First-principles data

NbZrO4 in P4/mmm / WC / computed E_g: 0.0 eV
CaZn2Sb2 in P-3m1 / GGA-PBE / DOS within ~0.4 eV of E_F: 0.064 states/eV per atom
GaAl2 in Immm / PET-OMAD-S (machine-learned potential) / volume per atom: 16 Å^3/atom
L10 NiFe, (110) facet, 10.7 Å film / MACE-MPA-0 (machine-learned potential) / E_surf: 2.6 J m-2
rock salt yttrium monoantimonide in Fm-3m, Sb_{i}^{0}, 32-atom cell / GGA-PBEsol / maximum change in position of a host atom: 0.291 Å
Ga3Sb2P in Imm2, (010) facet, 6.2 Å film / r²SCAN / EA: 4.7 eV
SnBiSbS4 in R3m, sheet, 2 layers / rev-vdW-DF2 (remark: doubtful) / VBM depth below vacuum: 6.1 eV
ordered Mg0.5Cd0.5Se in I-42d, (110) facet, 10.6 Å film / PBE0@PBE / VBM depth below vacuum: 7.0 eV
TiNbAlC in P-3m1, (11-20) facet, 6.1 Å film / GGA-PBEsol / mean distance to the closest neighbouring atom: 2.213 Å / vertical distance between the film's topmost and bottommost nuclei: 4.604 Å / shortest interatomic distance d_min: 1.977 Å
CuInTe2 (copper indium ditelluride) in P-4m2, sheet, 5 layers / optB88-vdW+U / VBM depth below vacuum: 4.7 eV
ordered W0.5Mo0.5N in P3m1 / GGA-PBEsol / DOS within ~0.4 eV of E_F: 0.398 states/eV per atom
Re7B3 in P6_3mc, V_{B}^{0}, 40-atom cell / GGA-PBE / DOS within ~0.4 eV of E_F: 0.534 states/eV per atom
ZnTe (zinc telluride), (110) facet, 8.6 Å film / GGA-PBE / VBM depth below vacuum: 5.1 eV; vs experiment: ionisation energy = 5.76 eV ((110) face)
MnGaGe in P4/nmm, (001) facet, 17.6 Å film / DFT-LDA / net magnetic moment μ: 0.7 μB/atom
Mg4Zn3O7 in C2/m / r²SCAN / lattice constant a: 9.482 Å / cell length b: 4.227 Å / unit-cell parameter c: 6.687 Å / mass density: 5.071 g/cm³ / mean distance to the closest neighbouring atom: 2.099 Å / lattice parameter β (conventional cell): 97.94 °
alpha-cristobalite silicon(IV) oxide in P4_12_12, (001) facet, 8.9 Å film / DFT-LDA / VBM depth below vacuum: 8.4 eV; vs experiment: SiO2 (amorphous): ionisation energy = 9.4 eV
MgHgS2 in R3m, N substituting for S (next to 1 Hg and 3 Mg), under +1.5% of biaxial strain in the (0001) plane ({111} on the underlying cubic axes), 25% N / GGA-PBEsol / unit-cell parameter c: 18.12 Å / average distance from the impurity site to the 4 nearest atoms: 2.409 Å / atomic volume change ΔΩ/Ω_0: -7.423 %
In4Sn3Pb in I-42m, Al_{Pb}, 1 in 4 / DFT-LDA (remark: doubtful: it includes the strain energy of another functional's geometry) / substitution energy E_sub: 0.4 eV
CaCd3, (111) film, about 13 Å thick, with Y for the outermost Ca / GGA-PBEsol / work function Φ: 3.5 eV
willemite-II trisilicon tetranitride in I-43d, V_{Si}^{0}, 28-atom cell, Si-rich / PBE+D3(BJ) (remark: doubtful: it includes the strain energy of another functional's geometry) / E_form: 10.5 eV
ordered Zn0.5Cd0.5Te in I-42d, V_{Zn}^{0}, 32-atom cell, from the pure elements / MACE-MPA-0 (machine-learned potential) / E_form: 1.4 eV
ordered Ba2GeSe2Te1.5S0.5 in Pm / RPBE (remark: doubtful: it includes the strain energy of another functional's geometry) / mixing energy relative to Ba2GeSe2Te2 and Ba2GeSe2S2 in the P21/m structure: 4.620 meV/atom
CsCl-type ScRu, (110) facet, 18.2 Å film / GGA-PBE / mean distance to the closest neighbouring atom: 2.753 Å / vertical distance between the film's topmost and bottommost nuclei: 15.85 Å / shortest interatomic distance d_min: 2.727 Å
CuPt-ordered In0.5Al0.5P, (11-20) facet, 6.1 Å film / DFT-LDA / EA: 5.0 eV
Th2Ni17 in P6_3/mmc, V_{Ni}^{0} (14-fold site), 38-atom cell / GGA-PBEsol / DOS within ~0.4 eV of E_F: 1.360 states/eV per atom / spin polarisation of the electronic states near the Fermi level: -32.32 % / M_tot per cell: 10.03 Bohr magnetons / maximum local spin moment: 0.454 Bohr magnetons
Cd3SSeTe in P3m1, (11-20) facet, 8.8 Å film / PBEsol+D3(BJ) (remark: doubtful: it includes the strain energy of another functional's geometry) / E_surf: 0.5 J m-2
Sr2ZrTiO6 in Fm-3m / MACE-MPA-0 (machine-learned potential) / heat of formation: -3.3 eV atom⁻¹
rock salt hafnium(III) nitride in Fm-3m / GGA-PBEsol / DOS within ~0.2 eV of E_F: 0.304 states/eV per atom / average band velocity magnitude at E_F: 11.02 10⁵ m/s
Mg5ZnO6 in Cmmm, Cu_{Mg} (site 3 of 3), 1 in 20 / GGA-PBEsol / substitution energy E_sub: 5.1 eV
ZnSnO3 (zinc tin trioxide) in C2/m, (001) facet, 17.4 Å film / HSE06@PBE / EA: 6.0 eV
Fe2CoRh in Fm-3m / GGA-PBE (remark: doubtful: it includes the strain energy of another functional's geometry) / heat of formation: 0.0 eV atom⁻¹
InSbSeTe2 in R3m, sheet, 3 layers / PBE+D3(BJ) / energy of cleavage: 0.5 J m-2